| formula | symmetry | system | lab value | functional | remark | result |
|---|---|---|---|---|---|---|
| YInO3 | P63cm | - | - | N12 | doubtful: it includes the strain energy of another functional's geometry | formation energy from the elements -2.6 eV atom⁻¹ |
| rhombohedral ordered Cd0.8Hg0.2S0.2Te0.8 | R3m | (11-20) surface, t_film = 6.8 Å | - | HISS | doubtful: it includes the strain energy of another functional's geometry | E_surf 0.3 J/m² |
| orthorhombic ordered Cs1.5Rb0.5CaH4 | Amm2 | - | - | evGW0@r2SCAN | - | calculated bandgap 5.8 eV |
| TaW2Mo4 | I4mm | - | - | BEEF-vdW | - | electronic DOS in a window of about ±0.4 eV centered on the Fermi energy 0.485 states/eV per atom |
| triclinic Ag7Al3 | P-1 | (100) surface, t_film = 7.8 Å | - | r²SCAN | doubtful: it includes the strain energy of another functional's geometry | E_surf 1.1 J/m² |
| orthorhombic Ag14GaGe | Amm2 | neutral vacant Ag site (site 7 of 7), 32-atom supercell, elemental reference states | - | LDA | doubtful: it includes the strain energy of another functional's geometry | ΔE_f 1.4 eV |
| Zr2CrZn | P4/mmm | - | - | LDA | doubtful: it includes the strain energy of another functional's geometry | formation energy from the elements 0.0 eV atom⁻¹ |
| MnP-type iridium monosilicide | Pnma | (110) surface, t_film = 5.6 Å | IrSi (Pnma): work function = 5.08 eV (photoemission in UHV) | r2SCAN+D3(BJ) | - | E_vac − E_F 4.9 eV |
| tetragonal Li2AgAsS4 | I-42m | - | - | GAM | doubtful: it includes the strain energy of another functional's geometry | formation energy from the elements -0.5 eV atom⁻¹ |
| tetragonal GdPt2Ge2 | P4/nmm | neutral Pt-on-Ge antisite defect (5-fold site), simulation box of 30 atoms | - | r²SCAN | - | electronic DOS in a window of about ±0.4 eV centered on the Fermi energy 0.460 states/eV per atom; degree of spin polarisation around E_F -0.30 %; M_tot per cell 42.84 μB; largest local spin magnetic moment μ_spin 6.808 μB |
| tetragonal HfZr2Cu | P4/mmm | (110) surface, t_film = 11.1 Å | - | optB88-vdW | - | E_vac − E_F 4.0 eV |
| orthorhombic CdSnGe2O7 | Imma | neutral Sn-on-Cd antisite defect, 44-atom supercell, elemental reference states | - | GGA-PBEsol | - | ΔE_f 0.6 eV |